Compound & Space group & System & Functional & Remark & Result & experiment \\
\hline
MoPtAl$_{2}$ intermetallic & P4/mmm, No. 123 & - & rSCAN & - & volume 14.6 Å³ per atom & - \\
tungstenite (tungsten(IV) sulfide) & P6$_{3}$/mmc, No. 194 & -1% uniaxial strain along [1-100] & HSE06+D3(BJ) & - & calculated band gap 1.57 eV & WS2 (layered van der Waals crystal, P63/mmc): band gap 1.4 eV (300 K, ionic liquid-gated ambipolar transistor transfer curves) \\
Ta$_{2}$Nb$_{2}$AsBi$_{3}$ & Pmm2, No. 25 & - & HSE06 & - & formation energy 0.10 eV per atom & - \\
Ag$_{3}$SeF$_{2}$ & Immm, No. 71 & - & r2SCAN+SOC & - & volume 16.8 Å³ per atom & - \\
ZnPdCuSn intermetallic & I-4m2, No. 119 & - & LDA & - & volume 14.6 Å³ per atom & - \\
hexagonal lanthanum sesquioxide & - & +5.4% shear strain between [1-100] and [0001] & HLE16 & doubtful & calculated band gap 2.23 eV & unstrained La2O3 (P-3m1): band gap 6.0 eV (approximate) \\
BaSr$_{5}$Zr$_{6}$O$_{18}$ (barium strontium zirconium oxide) & P-6m2, No. 187 & - & MACE-MPA-0 (machine-learned potential) & - & volume 15.5 Å³ per atom & - \\
yttrium vanadate & I4$_{1}$/amd, No. 141 & - & HSE06 & - & calculated smallest direct gap 4.449 eV & band gap 3.8 eV (zircon, single crystal, optical absorption and reflectance) \\
AgSc$_{4}$Zr intermetallic & P4/mmm, No. 123 & - & PBEsol & - & bulk modulus 68 GPa & - \\
indium orthotantalate & Cmmm, No. 65 & - & HSE06 & - & calculated band gap 4.10 eV & - \\
Pb2SrS3 & Immm & - & r2SCAN+rVV10 & doubtful & mean electron effective mass 0.27 electron masses & - \\
AgCl & P63mc & - & PBEsol & without LO-TO splitting & highest zone-center phonon frequency 210 cm⁻¹ & AgCl (Fm-3m): highest zone-centre phonon 105 cm⁻¹ (290 K, far-infrared reflection) \\
Fe$_{2}$CoGe (iron cobalt germanide) & P4/mmm, No. 123 & - & HSE06 & - & density of states within about 0.2 eV of the Fermi level 0.268 states/eV per atom; spin polarisation near the Fermi level -13.20 %; shear modulus (Hill average) 71.65 GPa; Young's modulus (Hill average) 181.9 GPa; elastic constant C11 182.7 GPa; elastic constant C12 101.5 GPa & - \\
Ga3AlN4 & I-42m & -4.5% uniaxial strain along [001], other dimensions held & PBEsol & - & lowest optical phonon at the zone centre (negative if imaginary) 207.3 cm⁻¹ & - \\
CaTiO3 & R-3 & - & PET-OMAD-S (machine-learned potential) & - & bulk modulus 142 GPa & CaTiO3 (Pnma): bulk modulus 170 GPa (in situ X-ray diffraction equation of state) \\
Mg2Zn2SnGeO8 & C2/m & - & r2SCAN & - & highest zone-centre vibration of the computed cell 686.5 cm⁻¹; energy of mixing from MgZnSnO4 and MgZnGeO4 in the Imma structure 10.24 meV/atom & - \\